First-principles data

When ordered In0.5Ga0.5N in Cm is calculated with rev-vdW-DF2, the calculated minimum direct band gap is 0.423 eV. In experiments on In0.5Ga0.5N (alloy, wurtzite, P63mc), the band gap is 1.75 eV (film, 295 K, optical absorption).

We ran GAM on Cd1 F6 Rb2 Zn1 in Fm-3m and found that its direction-averaged optical dielectric constant is 2.328, its orientationally averaged refractive index in the long-wavelength limit is 1.526 and its double refraction (ne − no) is 0.000.

When Hg2SnGeP4 in I-4 is calculated with GW (G₀W₀@HSE06), the calculated Eg is 0.6 eV.

When NiAs-type MgSe (under biaxial strain of +1.5% in the (0001) plane) is calculated with PET-OMAD-S+D3(BJ) (machine-learned potential), the lattice thermal conductivity (κxx + κyy + κzz)/3 at 300 K is 5.347 W/mK, the lattice thermal conductivity κ⊥ (normal to c) at 300 K is 4.705 W/mK, the lattice contribution to the c-axis thermal conductivity at 300 K is 6.630 W/mK and the Tr(κL)/3 at 300 K with zero isotopic mass variance is 5.508 W/mK.

When ordered PbSe0.8Te0.2 in R3m is calculated with r2SCAN+SOC, the calculated Eg is 0.7 eV.

When Co6 Mo1 Ti1 in P4/mmm is calculated with BLYP (remark: doubtful: it includes the strain energy of another functional's geometry), the formation energy from the elements is -0.1 eV atom⁻¹.

We ran PET-OMAD-S (machine-learned potential) on In1 N2 Y1 in I4_1/amd and found that its mean atomic volume is 14 A^3/atom.

When C1 Ir1 V2 in R-3m is calculated with DFT-r2SCAN, the formation energy from the elements is -0.6 eV atom⁻¹.

When Al2 B1 P3 in I-4m2 is calculated with r2SCANh, the calculated minimum direct band gap is 1.904 eV.

We ran DFT-PBEsol on chalcopyrite MgGeP2 ([100]–[001] shear strain: +0.75%) and found that its lowest Γ-point phonon frequency excluding acoustic modes (imaginary reported as negative) is 99.19 cm⁻¹.

When Cu5 W1 in P-62m (at the lattice parameters of WRu5) is calculated with DFT-r2SCAN, the density of states within about 0.2 eV of the Fermi energy is 0.408 states/eV per atom, the orientationally averaged unscreened plasma frequency is 2.619 eV, the ħω_p,ab is 2.463 eV, the directionally averaged resistivity–mean free path product is 23.46 10⁻¹⁶ Ω m², the basal-plane resistivity scaling figure of merit (ρ0λ) is 29.12 10⁻¹⁶ Ω m² and the ρλ along the c-axis is 16.89 10⁻¹⁶ Ω m².

When Ag1 Al2 La1 Pt2 in Cccm is calculated with DFT-PBEsol, the Hill shear modulus is 59.03 GPa, the Hill-averaged Young's modulus is 154.5 GPa, the highest Gamma-point phonon wavenumber of the calculated cell is 364.7 cm⁻¹, the VRH Poisson's ratio is 0.308, the isotropic aggregate VP is 4.531 km/s and the S-wave velocity of the polycrystalline material is 2.385 km/s.

When Ge1 O4 Zr1 in I-4m2 is calculated with DFT-PBEsol, the calculated minimum direct band gap is 3.402 eV.

When Ge1 Li1 Os1 Ta1 in F-43m (at the lattice parameters of LiTaOsSi) is calculated with WC, the calculated Eg is 0.5 eV.

We ran DFT-PBEsol on Nb1 Ta2 W3 in P2/m and found that its incompressibility is 259 GPa.

When C2 Mo1 Si1 Ti2 in P3m1 is calculated with HSE03, the mean atomic volume is 12 A^3/atom.